Zr<sub>2</sub>TiS<sub>3</sub>H<sub>3</sub>I<sub>3</sub> (Cm), constrained to the Zr<sub>2</sub>TiS<sub>3</sub>H<sub>3</sub>Br<sub>3</sub> lattice by rVV10 → calculated direct gap E<sub>g</sub>,dir 1.455 eV
Sc4Mo2AsTe (Cmmm) by WC → electronic DOS in a window of about ±0.2 eV centered on the Fermi energy 1.125 states/eV per atom
In<sub>6</sub>P<sub>5</sub>As (C222) by PET-MAD-S 1.6 (machine-learned potential) → atomic volume 26.2 Å^3/atom
Pb<sub>2</sub>GaNbO<sub>6</sub> (P4/mmm) by MACE-MPA-0 (machine-learned potential) → C44 65.25 GPa, Voigt-Reuss-Hill Poisson ratio ν<sub>VRH</sub> 0.301, longitudinal wave velocity of the polycrystalline aggregate 5.526 km/s, transverse acoustic velocity v<sub>T</sub> in polycrystalline form 2.948 km/s, Debye temperature from elastic wave velocities 414.8 K
Pb<sub>2</sub>HfZrO<sub>6</sub> (R3) by DFT-LDA (remark: doubtful: it includes the strain energy of another functional's geometry) → formation energy per atom -2.75 eV atom⁻¹
TaRh<sub>2</sub>Ga (I4/mmm) by PET-OMat-S (machine-learned potential) (remark: without LO-TO splitting) → ω<sub>max</sub>(Γ) 205 cm⁻¹
ZrSe<sub>3</sub> (P2<sub>1</sub>/m), -3% (001) biaxial strain by r2SCAN+D3(BJ) → atomic volume 22.9 Å^3/atom; vs experiment: unstrained ZrSe3 (P21/m): volume = 23.89 Å³/atom (diffraction)
HfTaAg (P4/nmm) by BLYP → electronic DOS in a window of about ±0.2 eV centered on the Fermi energy 0.850 states/eV per atom
In<sub>2</sub>S<sub>2</sub>Te (Cc) by vdW-DF-cx → formation energy per atom -0.46 eV atom⁻¹
Pt<sub>7</sub>Ag (Fm-3m) by GGA-PBEsol → formation energy per atom 0.00 eV atom⁻¹
GeO<sub>2</sub> (P1) by r2SCAN meta-GGA → density ρ 2.947 g cm⁻³, mean nearest-neighbour (NN) spacing 1.742 Å, cell length a 5.166 Å, unit-cell edge length b 7.458 Å, c lattice constant 7.462 Å, mean bond length between the Ge site and its 4 nearest neighbours 1.748 Å; vs experiment: GeO2 (tetragonal, P42/mnm): density = 6.239 g/cm³ (298 K)
MoO<sub>2</sub>Br<sub>2</sub> (Cc) by r2SCAN+rVV10 → lowest ω<sub>opt</sub>(Γ) (< 0 if imaginary) 50.16 cm⁻¹